{"formula": "Zn8P2SeS3Br2", "sg": "P-4", "xc": "HSE06 hybrid DFT", "V/N [Å^3/atom]": 22.2}
{"formula": "Ca2FeAlO5", "sg": "Pmc21", "xc": "r2SCAN+U", "V/N [Å^3/atom]": 11.6}
{"formula": "MgAg2GeSe4", "sg": "P-42m", "xc": "r2SCAN+rVV10", "V/N [Å^3/atom]": 25.4}
{"formula": "NdLa3Si4O5N6", "sg": "P2_13", "xc": "DFT (PBEsol)", "V/N [Å^3/atom]": 14.0}
{"formula": "W7Ge", "sg": "P4/nmm", "xc": "r2SCAN meta-GGA", "V/N [Å^3/atom]": 15.7}
{"formula": "SbS", "sg": "I41/a", "xc": "r2SCAN+rVV10", "V/N [Å^3/atom]": 36.2}
{"formula": "ordered Rb0.5Na0.5LuO2", "sg": "P6_3/mmc", "xc": "r2SCAN meta-GGA", "V/N [Å^3/atom]": 14.6}
{"formula": "OsTe2", "sg": "Pnnm", "xc": "r2SCAN+rVV10", "V/N [Å^3/atom]": 23.0, "expt.": "OsTe2 (Pa-3): volume 21.81 Å³/atom (diffraction)"}
{"formula": "KBa6SrBi3Te3", "sg": "R3", "xc": "r2SCAN+rVV10", "V/N [Å^3/atom]": 40.8}
{"formula": "Pb4O3I2", "sg": "Pbam", "xc": "r2SCAN+rVV10", "V/N [Å^3/atom]": 27.2}
{"formula": "Zr4N5", "sg": "C2/m", "xc": "r2SCAN meta-GGA", "V/N [Å^3/atom]": 14.2}
{"formula": "BaGe3O7", "sg": "P21", "xc": "HSE06 hybrid DFT", "V/N [Å^3/atom]": 16.6}
{"formula": "AlGaTe3", "sg": "Cc", "xc": "r2SCAN+rVV10", "V/N [Å^3/atom]": 31.6}
{"formula": "PtSr", "sg": "Fm-3m", "xc": "r2SCAN meta-GGA", "V/N [Å^3/atom]": 28.6}
{"formula": "Li2NaSb", "sg": "Fm-3m", "xc": "r2SCAN meta-GGA", "V/N [Å^3/atom]": 19.7}
{"formula": "Ni2MgEr2", "sg": "R-3", "xc": "r2SCAN meta-GGA", "V/N [Å^3/atom]": 19.6}
{"formula": "Zr15CrO6N18", "sg": "R3", "case": "NM calculation", "xc": "r2SCAN meta-GGA", "V/N [Å^3/atom]": 12.9}
{"formula": "PaCsS3", "sg": "Pm-3m", "xc": "r2SCAN+rVV10", "V/N [Å^3/atom]": 29.2}
{"formula": "CsBO2", "sg": "R-3c", "xc": "r2SCAN meta-GGA", "V/N [Å^3/atom]": 18.9, "expt.": "volume 18.71 Å³/atom (diffraction)"}
{"formula": "ordered CsCd0.5Zn0.5Bi", "sg": "Ibam", "xc": "r2SCAN+rVV10", "V/N [Å^3/atom]": 36.2}
{"formula": "olivine Mg2GeO4", "xc": "r2SCAN+rVV10", "V/N [Å^3/atom]": 10.8, "expt.": "Mg2GeO4 (Fd-3m): volume 10.01 Å³/atom (diffraction)"}
{"formula": "BeZnF4", "sg": "Cmcm", "xc": "r2SCAN meta-GGA", "V/N [Å^3/atom]": 10.9}
{"formula": "Au2Si9O19", "sg": "Cmcm", "xc": "HSE06 hybrid DFT", "V/N [Å^3/atom]": 20.1}
{"formula": "BiHSe2O6", "sg": "Cc", "xc": "r2SCAN+rVV10", "V/N [Å^3/atom]": 14.4}
{"formula": "VTa5S4", "sg": "Aem2", "xc": "r2SCAN meta-GGA", "V/N [Å^3/atom]": 17.8}
{"formula": "Mo2Ti2N5", "sg": "C2/m", "case": "NM calculation", "xc": "r2SCAN meta-GGA", "V/N [Å^3/atom]": 10.2}
{"formula": "PrCs2Te2I", "sg": "P-3m1", "xc": "r2SCAN meta-GGA", "V/N [Å^3/atom]": 46.4}
{"formula": "Zr2Fe3Al", "sg": "R-3m", "xc": "r2SCAN meta-GGA", "V/N [Å^3/atom]": 15.3}
{"formula": "ReY2O6", "sg": "P4_2/mnm", "xc": "r2SCAN meta-GGA", "V/N [Å^3/atom]": 13.5}
{"formula": "Co10Ge3Si7", "sg": "P21", "xc": "r2SCAN meta-GGA", "V/N [Å^3/atom]": 11.0}
{"formula": "Ge2S3", "sg": "Pnma", "xc": "r2SCAN+rVV10", "V/N [Å^3/atom]": 20.7}
{"formula": "Ni18Fe3Li2B6", "sg": "R-3m", "xc": "r2SCAN meta-GGA", "V/N [Å^3/atom]": 9.7}